{"compound": "SbInS3", "space_group": "P21/m", "method": "DFT (PBEsol)", "enthalpy of formation [eV/atom]": -0.4}
{"compound": "Cs2Li2ThO4", "space_group": "C2/m", "method": "hybrid DFT (HSE06)", "theoretical bandgap energy [eV]": 5.0}
{"compound": "MgTiIrPt", "space_group": "I-4m2", "method": "DFT (PBEsol)", "(ρλ)_avg over directions [10⁻¹⁶ Ω m²]": 15.27, "ρλ figure of merit for basal-plane transport [10⁻¹⁶ Ω m²]": 112.9, "ρ_0λ along c [10⁻¹⁶ Ω m²]": 5.593, "Poisson's ratio (Voigt–Reuss–Hill average)": 0.297, "longitudinal acoustic velocity (polycrystalline average) [km s⁻¹]": 4.994, "transverse sound velocity v_t of the polycrystalline aggregate [km s⁻¹]": 2.684}
{"compound": "Al5PdY3", "space_group": "P-62m", "method": "rSCAN", "mean atomic volume [Å^3/atom]": 21}
{"compound": "PtIn2", "space_group": "Fm-3m", "system": "+3% shear strain between [110] and [001]", "method": "DFT (r2SCAN)", "frequency of the lowest Γ-point optical mode (negative values denote imaginary frequencies) [cm⁻¹]": 132.4}
{"compound": "Zn3CdGa2P2N8", "space_group": "P1", "method": "DFT (PBEsol)", "effective mass of electrons [m0]": 0.28}
{"compound": "Mo3V", "space_group": "P4/mmm", "method": "HSE12", "elastic stiffness coefficient c13 [GPa]": 156.6, "elastic stiffness coefficient c33 [GPa]": 525.1, "elastic stiffness coefficient c44 [GPa]": 94.76, "Poisson's ratio (Voigt–Reuss–Hill average)": 0.309, "longitudinal acoustic velocity (polycrystalline average) [km s⁻¹]": 6.801, "transverse sound velocity v_t of the polycrystalline aggregate [km s⁻¹]": 3.577}
{"compound": "SiGe", "space_group": "R-3m", "system": "biaxial ε_∥ = +3%, (11-20) plane", "method": "mBJ", "theoretical bandgap energy [eV]": 0.7, "experimental value": "Si0.5Ge0.5 (alloy, amorphous): optical gap 1.43 eV (film, hydrogenated a-Si,Ge:H, about 50 at.% Ge, magnetron sputtered, Tauc plot)"}
{"compound": "antiperovskite MgCo3C", "method": "rVV10", "mean atomic volume [Å^3/atom]": 11}
{"compound": "AlGa2Ni3", "space_group": "P-3m1", "method": "DFT (PBEsol)", "mean density of states in a window of roughly ±0.2 eV centred on E_F [states/eV per atom]": 0.433, "direction-averaged Drude plasma frequency [eV]": 7.121, "basal-plane Drude plasma energy ħω_p [eV]": 7.160, "bare c-axis plasma frequency ω_p,c [eV]": 7.041, "(ρλ)_avg over directions [10⁻¹⁶ Ω m²]": 7.293, "ρλ figure of merit for basal-plane transport [10⁻¹⁶ Ω m²]": 7.207}
{"compound": "Mo3WZr2N6", "space_group": "P312", "method": "hybrid DFT (HSE06)", "frequency of the lowest Γ-point optical mode (negative values denote imaginary frequencies) [cm⁻¹]": 107.0}
{"compound": "Al2BP2As", "space_group": "I-4m2", "method": "r2SCAN+D3(BJ)", "directionally averaged hole effective mass (harmonic mean) [m0]": 0.302}
{"compound": "2H-CuAlO2", "space_group": "P63/mmc", "method": "optB88-vdW", "frequency of the lowest Γ-point optical mode (negative values denote imaginary frequencies) [cm⁻¹]": 72.38}
{"compound": "La2Ba2O5", "space_group": "C2/m", "method": "MACE-MPA-0 (machine-learned potential)", "remark": "without LO-TO splitting", "highest-frequency Γ mode without LO–TO splitting [cm⁻¹]": 448}
{"compound": "Al3Co2W", "space_group": "P4/mmm", "method": "DFT (LDA)", "mean density of states in a window of roughly ±0.2 eV centred on E_F [states/eV per atom]": 0.523}
{"compound": "In5P2N2Sb", "space_group": "Cm", "method": "DFT (r2SCAN)", "theoretical bandgap energy [eV]": 0.0}
{"compound": "ZnHgMgS3", "space_group": "Imm2", "method": "r2SCAN+D3(BJ)-ATM", "frequency of the lowest Γ-point optical mode (negative values denote imaginary frequencies) [cm⁻¹]": 33.12, "average high-frequency dielectric constant": 5.575, "n_∞ (orientational average)": 2.361}
{"compound": "scheelite-type strontium molybdate(VI)", "method": "DFT (PBEsol)", "directionally averaged lattice thermal conductivity κ_L at room temperature [W/m-K]": 3.046, "lattice thermal conductivity κ_⊥ (normal to c) at room temperature [W/m-K]": 3.167, "c-axis component of the lattice thermal conductivity tensor at room temperature [W/m-K]": 2.804, "Tr(κ_L)/3 at room temperature with zero isotopic mass variance [W/m-K]": 3.082, "experimental value": "thermal conductivity 4.2 W/(m K) (tetragonal, single crystal, along c, 300 K), thermal conductivity 4.2 W/(m K) (in the basal plane, 300 K)"}
{"compound": "Rb4SeTe", "space_group": "R-3m", "method": "DFT (r2SCAN)", "effective mass of electrons [m0]": 0.32}
{"compound": "SrMgAgSn2", "space_group": "I-4m2", "system": "+3% uniaxial strain along [001]", "method": "PBEsol+D3(BJ)", "mean density of states in a window of roughly ±0.2 eV centred on E_F [states/eV per atom]": 0.217, "ΔE vs. the undeformed cell [meV atom⁻¹]": 5.669, "uniaxial stress σ (positive in tension) [GPa]": 2.494}
{"compound": "Cd4BeSe3Te2", "space_group": "Imm2", "system": "under 3 GPa", "method": "DFT (r2SCAN)", "frequency of the lowest Γ-point optical mode (negative values denote imaginary frequencies) [cm⁻¹]": 20.67}
{"compound": "Cu2AlGaS4", "space_group": "I-4", "method": "DFT (r2SCAN)", "mean atomic volume [Å^3/atom]": 18}
{"compound": "Al3P2As", "space_group": "I-4m2", "system": "biaxial ε_∥ = +1%, (001) plane", "method": "PET-OMat-S (machine-learned potential)", "remark": "without LO-TO splitting", "highest-frequency Γ mode without LO–TO splitting [cm⁻¹]": 425}
{"compound": "ZnMg4Te5", "space_group": "R3m", "method": "AM05", "effective mass of electrons [m0]": 0.16}
{"compound": "Cu4NbZn", "space_group": "F-43m", "method": "hybrid DFT (HSE06)", "enthalpy of formation [eV/atom]": 0.2}
{"compound": "AgCd3", "space_group": "Cmmm", "method": "hybrid DFT (HSE06)", "mean atomic volume [Å^3/atom]": 20}
{"compound": "Nb4Ti4Se3S", "space_group": "I4mm", "method": "vdW-DF-cx", "mean density of states in a window of roughly ±0.4 eV centred on E_F [states/eV per atom]": 0.664}
{"compound": "potassium hydrogen fluoride", "space_group": "R-3m", "method": "HSE06+BSE", "exciton binding energy (lowest direct state) [eV]": 2.422, "E_opt (first bright exciton) [eV]": 6.688, "n at 589 nm including e–h interaction": 1.357, "experimental value": "KHF2 (I4/mcm): refractive index 1.327 (at 589 nm, least principal value)"}
{"compound": "Nb3WB4", "space_group": "Cm", "method": "PET-OMat-S (machine-learned potential)", "enthalpy of formation [eV/atom]": -0.7}
{"compound": "Cu3Mo", "space_group": "Pmmm", "method": "PET-OMat-S (machine-learned potential)", "remark": "without LO-TO splitting", "highest-frequency Γ mode without LO–TO splitting [cm⁻¹]": 243}
{"compound": "BiVO5", "space_group": "C2/c", "system": "biaxial ε_∥ = -0.75%, (001) plane", "method": "hybrid DFT (HSE06)", "theoretical lowest direct band-gap energy E_dir [eV]": 2.313}
{"compound": "SnThK2S4", "space_group": "P2/m", "system": "using the Tl2ThSnS4 cell parameters", "method": "DFT (r2SCAN)", "average nearest-neighbor distance [Å]": 2.918, "⟨d_NN⟩ (K site, 6-fold coordination) [Å]": 3.251}